| Compound | Space group | Case | Functional | Remark | Result | measured |
|---|---|---|---|---|---|---|
| AgIn | P-6m2, no. 187 | (11-20) surface, 7.9-Å-thick slab | PET-MAD-S 1.6 (machine-learned potential) | - | surface energy γ 0.5 J/m² | - |
| FeB-type titanium monosilicide | Pnma, no. 62 | substitutional antimony impurity at the silicon site, Sb doping level: 6.25% | DFT-PBEsol | - | D(E) averaged from about 0.4 eV below to about 0.4 eV above EF 0.420 states/eV per atom | - |
| In3NPSb | P3m1, no. 156 | (11-20) surface, 8.1-Å-thick slab | DFT-r2SCAN | - | ionisation energy 4.7 eV | - |
| YInO3 | R3c | - | RPBE | - | calculated largest eigenvalue gap in the neighborhood of the Fermi level 2.863 eV; calculated HOMO-LUMO energy gap ΔEHL 2.863 eV | YInO3 (P63cm): band gap = 3.8 eV (powder, diffuse reflectance edge) |
| Ga2SeS | P-6m2, no. 187 | substitutional phosphorus impurity at the sulfur site, P doping level: 12.5% | DFT-HSE06 | - | calculated largest eigenvalue gap in the neighborhood of the Fermi level 1.503 eV; calculated HOMO-LUMO energy gap ΔEHL 0.000 eV | - |
| SiC | I-4m2 | Sb substituting for Si, under +0.5% of biaxial strain in the (001) plane, 1 in 16 | DFT-PBE | - | a-axis length 3.112 Å; unit-cell edge length c 4.454 Å; doped-site bond distance d_avg, averaged over the 4 nearest neighbours 2.084 Å; per-atom volume change ΔV/V0 1.673 % | - |
| TiWO5 | Pmn2_1, no. 31 | (100) surface, 5.7-Å-thick slab | vdW-DF-C09 | doubtful: it includes the strain energy of another functional's geometry | surface energy γ 0.9 J/m² | - |
| Si3Ge3N8 | Pm, no. 6 | - | DFT (LDA) | doubtful: it includes the strain energy of another functional's geometry | ΔH_mix relative to Si3N4 (P63/m) and Ge3N4 (P63/m) 15.47 meV atom⁻¹ | - |
| silicon(IV) oxide | - | (0001) surface slab, about 7 Å thick, with selenium in place of the outermost oxygen | DFT-PBEsol | - | electron affinity 4.1 eV | - |
| bismuth sesquioxide | P-42_1c, no. 114 | (001) surface, 5.5-Å-thick slab | DFT-PBEsol | - | surface energy γ 0.5 J/m² | - |
| PtNiSi2 | - | (010) film, about 12 Å thick (on the ordered crystal's own axes) | DFT (LDA) | - | vacuum work function 5.0 eV | - |
| RuNi2Si6 | P-3m1, no. 164 | (10-10) surface, 6.7-Å-thick slab | DFT-PBEsol | - | vacuum work function 4.8 eV | - |
| RuCuAl4 | R-3m | (11-20) surface, 6.1 Å film | DFT-r2SCAN | - | surface energy γ 1.5 J/m² | - |
| In3P2As | I-4m2 | (100) surface, 8.5 Å film | DFT-PBE | - | ionisation energy 5.1 eV | - |
| rhombohedral perovskite BiAlO3 | - | (11-20) surface, 8.1-Å-thick slab | DFT-PBEsol | doubtful: it includes the strain energy of another functional's geometry | surface energy γ 1.6 J/m² | - |
| Sb2SSeI2 | Pmn21 | neutral S interstitial, 24-atom cell, from the pure elements | PBE+D3 | doubtful: it includes the strain energy of another functional's geometry | formation enthalpy 1.4 eV | - |
| Ti4Ni4SiGe3 | Pm, no. 6 | - | SevenNet-l3i5 (machine-learned potential) | - | cell volume per atom 14 A^3/atom | - |
| In3GaSb4 | P-43m, no. 215 | - | MACE-MPA-0+D3(BJ) (machine-learned potential) | - | ΔHf -0.1 eV atom⁻¹ | - |
| BiSb3Se2Te4 | Cm, no. 8 | 2D slab, number of layers: 2 | RPBE+D3 | - | effective mass of electrons 0.09 mₑ | - |
| YSi2TaO8 | I-4m2 | neutral Si vacancy (site 2 of 2), 36-atom cell, from the pure elements | PET-OMat-S (machine-learned potential) | - | formation enthalpy 13.5 eV | - |
| ScAlIn2O6 | R3, no. 146 | - | DFT-PBE | - | ΔH_mix relative to ScInO3 (R3c) and AlInO3 (R3c) 6.106 meV atom⁻¹ | - |
| InAlGa2O6 | Cm, no. 8 | neutral vacant oxygen site (site 2 of 6), cell size N_atoms = 30 | DFT-r2SCAN | - | calculated largest eigenvalue gap in the neighborhood of the Fermi level 2.801 eV; calculated HOMO-LUMO energy gap ΔEHL 2.801 eV | - |
| W2Mo2S7Te | P3m1, no. 156 | substitutional chlorine impurity at the sulfur site (site 5 of 7), substitution level 1/21 | r2SCAN+D3(BJ) | doubtful | energy of substitution 1.5 eV | - |
| SbNbSe4 | P2/m, no. 10 | 2D slab, thickness 1 layer | PBE+D3(BJ) | - | ⟨dNN⟩ 2.627 Å; vertical distance between the top and bottom atoms 3.169 Å; a-axis length 3.678 Å; lattice constant b 6.743 Å | - |
| PbSiAsSb | R3m, no. 160 | 2D slab, number of layers: 2 | MS2 | - | calculated Eg 0.0 eV | - |
| Ni3Pd | Pmmn, no. 59 | (100) surface, 8.4-Å-thick slab | DFT-PBE | - | ⟨dNN⟩ 2.513 Å; height difference between the highest and lowest nuclei in the film 6.447 Å; minimum atomic pair distance r_min 2.489 Å | - |
| rock-salt SnSb | Fm-3m | - | DFT-PBEsol | - | a-axis length 6.093 Å; density 7.062 g/cm^3; ⟨dNN⟩ 3.046 Å; minimum atomic pair distance r_min 3.046 Å | a = 6.13 Å (NaCl type), density = 6.94 g/cm³ (B1) |
| IrPtSi2 | P21/m | (010) surface, 5.3 Å film | MACE-MPA-0 (machine-learned potential) | - | surface energy γ 1.8 J/m² | - |
| MnFeP2 | Pmn21 | - | DFT-PBE | - | D(E) averaged from about 0.2 eV below to about 0.2 eV above EF 0.596 states/eV per atom; spin polarisation near the Fermi level -55.76 %; maximum site-projected spin moment 0.760 μB | - |
| Cu2Al3 | Immm, no. 71 | (001) surface, 13.9-Å-thick slab | DFT-PBEsol | - | surface energy γ 1.0 J/m² | - |
| InAlTe3 | Cm, no. 8 | - | PBE+D3(BJ) | - | ΔHf -0.3 eV atom⁻¹ | - |
| CsGaS2-mC16 | C2/c, no. 15 | (001) surface, 8.3-Å-thick slab | DFT-r2SCAN | - | ⟨dNN⟩ 2.541 Å; height difference between the highest and lowest nuclei in the film 7.292 Å; minimum atomic pair distance r_min 2.093 Å | - |